Zn5SSe2Te2 in Imm2 was studied in LDA, where its E_f equals -0.60 eV per atom.

Within PBE+U, EuB2Si2 in I4/mcm is found to have a cell length a of 6.673 angstrom and a unit-cell parameter c of 7.894 angstrom.

GeSi2 in P-3m1 (+1.2% biaxial strain in the (0001) plane) was studied in GFN1-xTB (tight binding) (remark: without LO-TO splitting), where its highest optical phonon frequency at Γ equals 417 1/cm.

Within MEAM (force field), Mn2FeCo9 intermetallic in P4/mmm is found to have a G_VRH of 76.02 GPa, a Young's modulus (Voigt–Reuss–Hill average) of 202.0 GPa, an elastic stiffness coefficient c11 of 264.8 GPa, an elastic stiffness coefficient c12 of 165.2 GPa, an elastic stiffness coefficient c13 of 161.3 GPa and an elastic stiffness coefficient c33 of 264.4 GPa.

the titanium vanadium silicide TiVSi4 in F222 (at 3 GPa) was studied in PBEsol, where its average volume per atom equals 12.9 Å^3/atom.

Within PBEsol, the rubidium potassium selenide RbKSe3 in Cmc21 is found to have a theoretical E_g^dir of 0.892 eV.

NaLiTa2O6 in R32 was studied in PBEsol, where its elastic Debye temperature θ_D equals 505.7 K.

In2GaAlO6 in P-6m2 (+2% biaxial strain in the (0001) plane) was studied in PBE, where its cell length a equals 3.393 angstrom, its unit-cell parameter c equals 11.89 angstrom, its mass per unit volume equals 5.914 g/cc, its average nearest-neighbor distance equals 1.989 angstrom, its shortest Ga–X distance (X in the first shell) equals 1.959 angstrom and its maximum first-shell Ga–neighbour separation r_max equals 1.979 angstrom.

MgZn5O6 in P3m1 (-2% biaxial strain in the (0001) plane) was studied in PBE, where its m_e* equals 0.21 mₑ.

Within GW (G0W0 from PBE), SnHfO4 in Pnc2 is found to have a theoretical band gap of 4.62 eV.

Within PBEsol, TlAlCl4 in I4/mcm is found to have a theoretical E_g^dir of 3.649 eV.

Within PET-OMat-S (machine-learned potential), Fe2CoCu in I4/mmm is found to have a transverse sound velocity v_t of the polycrystalline aggregate of 2.630 km/s and an elastic Debye temperature θ_D of 389.1 K.

Within PBEsol, spinel Y2CdSe4 is found to have an orientationally averaged effective hole mass (harmonic average) of 0.315 mₑ.

Within PBEsol, perovskite-type NbRbO3 in Amm2 (+1.2% uniaxial strain along [001]) is found to have a theoretical E_g^dir of 3.075 eV.

the lanthanum iron aluminum oxide La3FeAl2O9 in P4/mmm was studied in vdW-DF (remark: doubtful), where its maximum local spin moment equals 2.091 μB.

When unstrained WMoS4 (alloy, P63/mmc) is measured, the band gap is 1.4 eV (photoluminescence at ambient conditions). the tungsten molybdenum sulfide WMoS4 in P-6m2 (+3.6% uniaxial strain along [0001]) was studied in HSE06@PBE, where its theoretical band gap equals 1.50 eV.

rutile (TiO2) (-3% biaxial strain in the (001) plane, other dimensions held) was studied in GFN1-xTB (tight binding), where its frequency of the lowest Γ-point optical mode (negative values denote imaginary frequencies) equals -145.8 1/cm.

Within PBEsol, MnFeNi6 in Cmmm (+1.5% biaxial strain in the (001) plane) is found to have an average volume per atom of 10.9 Å^3/atom.

When Nb2O5 (C2/m) is measured, the volume is 14.64 Å³/atom (diffraction). R-Nb2O5 was studied in PBEsol, where its average volume per atom equals 13.9 Å^3/atom.

Within PBE, GeSnO4 in P21/c is found to have an average volume per atom of 11.1 Å^3/atom.

the magnesium manganese selenide MgMn2Se3 in Cmcm was studied in mBJ, where its magnetic moment per atom equals 0.00 μ_B/atom.

the iridium nickel silicide IrNi7Si8 in Cm (at 4 GPa) was studied in PBEsol, where its maximum first-shell Si–neighbour separation r_max equals 2.694 angstrom and its relative volume variation equals -1.987 %.

Within PBE, the calcium zirconium oxide CaZrO3 in Cm (-1.6% biaxial strain in the (010) plane) is found to have an energy difference ΔE with respect to the unstrained lattice of 3.456 meV per atom and an average in-plane normal stress (+ tensile, − compressive) of -2.439 GPa.

Within PBE+D3, Ba2CsPI2 in P-6m2 (+1.12% shear strain between [0001] and [11-20]) is found to have a frequency of the lowest Γ-point optical mode (negative values denote imaginary frequencies) of 32.21 1/cm.

Within PET-OMat-S (machine-learned potential), the yttrium gallium antimonide YGaSb2 in C2221 is found to have a frequency of the lowest Γ-point optical mode (negative values denote imaginary frequencies) of 35.44 1/cm.

In experiments on unstrained Ni2V (Immm), the volume is 11.57 Å³/atom (diffraction). Pt2Mo-type Ni2V in Immm (-3% uniaxial strain along [010]) was studied in MACE-MPA-0 (machine-learned potential), where its average volume per atom equals 11.5 Å^3/atom.

the ytterbium hydride YbH2 in Pnma (-1% uniaxial strain along [100]) was studied in MACE-MPA-0 (machine-learned potential), where its energy difference ΔE with respect to the unstrained lattice equals 0.307 meV per atom and its uniaxial normal stress (compression negative) equals -0.860 GPa.

HfSi in Cmmm (on the lattice of TiSi) was studied in r2SCAN, where its average nearest-neighbor distance equals 2.630 angstrom and its average distance from the Hf site to its 12 nearest neighbors equals 2.740 angstrom.

Within PW91, MgSnN2 in I-42d is found to have an average volume per atom of 14.2 Å^3/atom.

Within r2SCAN+rVV10, PtTiS2Se2 in P2/m (on the lattice of SnPtS2Se2) (remark: doubtful) is found to have a N(E) within ~0.2 eV of E_F of 0.225 states/eV per atom.

Al2SeS in P-3m1 (on the lattice of Ga2SeS) was studied in LDA, where its frequency of the lowest Γ-point optical mode (negative values denote imaginary frequencies) equals 28.17 1/cm.

Experiment gives unstrained LiFeO2 (tetragonal, I41/amd) an ordered moment of 4.5 μB (for Fe, 77 K). the lithium iron oxide LiFeO2 in P63mc (+1.5% biaxial strain in the (0001) plane, other dimensions held) was studied in PBE (remark: not the ground state), where its spin polarisation near the Fermi level equals 7.51 %, its maximum local spin moment equals 3.916 μB, its energy difference ΔE with respect to the unstrained lattice equals 3.000 meV per atom and its average in-plane normal stress (+ tensile, − compressive) equals 4.126 GPa.